Simulation summary

Compound, Symmetry, Case, Functional, Remark, Result, experimental value
U2Fe3Si5, "Ibam, orthorhombic", -, r²SCAN, -, formation energy -0.42 eV/atom, -
Mn3Nb6O11, "P-3m1, trigonal", -, r2SCAN+U, the magnetic order is undecided, total magnetic moment per atom 0.00 μ_B/atom, -
PbHgF4, "P4/mmm, tetragonal", -, r2SCAN+rVV10, -, calculated bandgap energy 2.25 eV, -
Lu2NiGe3, "P6/mmm, hexagonal", -, r²SCAN, -, total magnetic moment per atom 0.00 μ_B/atom, -
Li3EuSb2, "P-3m1, trigonal", -, r2SCAN+rVV10, -, formation energy -0.90 eV/atom, -
Ba2CuO2Cl, R3m, -, DD-r2SCANH with spin-orbit coupling, -, calculated bandgap energy 5.07 eV, -
Ag3F2, "C2/m, monoclinic", -, "PBEsol, fully quasi-harmonic", -, "mean linear thermal expansion coefficient at room temperature (full QHA, PBEsol) 18.0 ×10⁻⁶ K⁻¹", -
SrGa2Ge4, Cmc21, -, r²SCAN, -, crystallographic density Dx 5.51 g cm⁻³; E_hull (compound itself excluded from the hull) -11 meV per atom; density of states at the Fermi level 0.01 per eV per atom, -
Rb2Zn3S4, Ibam, -, r2SCAN+rVV10, -, total magnetic moment per atom 0.00 μ_B/atom, -
NbNI, "R-3m, rhombohedral", -, r2SCAN+rVV10, -, crystallographic density Dx 6.60 g cm⁻³; E_hull (compound itself excluded from the hull) 111 meV per atom; cohesion energy 5.24 eV/atom; density of states at the Fermi level 0.31 per eV per atom, -
Fe2WO6, "I4_122, tetragonal", -, PBE, -, total magnetic moment per atom 0.00 μ_B/atom, -
Hg2GeTe4, "I-42m, tetragonal", -, r2SCAN+rVV10, -, G 12 GPa; Young's modulus 31 GPa, -
Ba3Ge7S17, "P1, triclinic", -, HSEsol, -, calculated smallest direct gap 2.61 eV; crystallographic density Dx 3.64 g cm⁻³; E_hull (compound itself excluded from the hull) 57 meV per atom, -
"chromium(II,III) fluoride (Cr2F5)", "C2/c, monoclinic", -, a test of r2SCAN+U's magnetic order (no splitting calculated), -, average altermagnetic spin splitting (HSE06) 0.000 eV, -
K2VH7, "P3m1, trigonal", -, PBEsol, -, total magnetic moment per atom 0.00 μ_B/atom, -
K2PtS2, "Immm, orthorhombic", -, r2SCAN+rVV10, -, V/N 23.6 Å³/atom, volume = 23.82 Å³/atom (diffraction)
Ag2IBr, "P3m1, trigonal", -, r2SCAN+rVV10, -, total magnetic moment per atom 0.00 μ_B/atom, -
vacancy-ordered double perovskite Cs2PdI6, -, "gap: HSE06, wavelength: 589, thickness: 500", "r2SCAN with independent particles and HSE06's gap, at 589 nm", -, index of refraction at 589 nm 1.86; refractive-index anisotropy at 589 nm 0.000, -
Mn4RuB2P, "I4/mcm, tetragonal", -, r²SCAN, -, max. atomic moment 2.79 μ_B; magnetic polarization J 1.56 T; magnitude of the spin polarization at the Fermi level 23 %; energy change from FM to the most stable non-FM ordering 16 meV per magnetic atom, -
PdVAsO6, "P312, trigonal", -, r2SCAN+U, -, V/N 10.6 Å³/atom, -
CsFe(CO3)2, "R-3, rhombohedral", -, HSE06, -, calculated bandgap energy 3.54 eV, -
BaLaBr5, "P2_1/m, monoclinic", -, r2SCAN+rVV10, -, V/N 35.7 Å³/atom, -
KHPO3F, "P2_1, monoclinic", -, r2SCAN+rVV10, -, formation energy -2.30 eV/atom, -
La2NiBi, "Pnma, orthorhombic", -, r2SCAN+rVV10, -, formation energy -0.78 eV/atom, -